Calculated properties

formula  symmetry  case  lab value  method  net magnetization [μ_B/atom]
VCa3O4  No. 221  -  -  LDA+U  0.00
Ga2Cr3InO9  No. 63  -  -  r²SCAN  0.60
CrTiO4  No. 31  under +2.25% shear between [010] and [001]  -  PW91  0.33
shandite-type Sn2Co3S2  -  (0001) in-plane biaxial strain of +1%  unstrained Sn2Co3S2 (R-3m): saturation moment per atom 0.1286 μB (single crystal, 2 K, SQUID magnetometry)  TASK  0.49
AgCo  No. 187  (11-20) in-plane biaxial strain of -3%  -  GGA-PBEsol  0.84
MoHfSr3O7  No. 107  -  -  r²SCAN  0.14
FeSb2O4  P42/mbc  -  -  LDA  0.57
ilmenite FeTiO3  No. 148  (0001) in-plane biaxial strain of -1.2%  -  GGA-PBE  0.80
FeTlSiO4  No. 198  -  -  PBE+U  0.00
HfVO4  P-4m2  -  -  r²SCAN  0.17
MnCo2Fe3  No. 164  -  -  optB86b-vdW  2.08
CoMnSr2O6  No. 225  uniaxial strain ∥ [110]: -2.4%, transverse dimensions constant  -  GGA-PBE  0.55